First-principles data

EAM (force field) gives monoclinic Al6TiW [No. 12] (remark: doubtful: it relaxed to a cell whose proportions differ from the given one's by over 8%) a volume per atom of 17 Å3/atom.
DFT (r2SCAN) predicts that bcc Au has a volume per atom of 18 Å3/atom. When Au (Fm-3m) is measured, the volume is 16.96 Å³/atom (diffraction).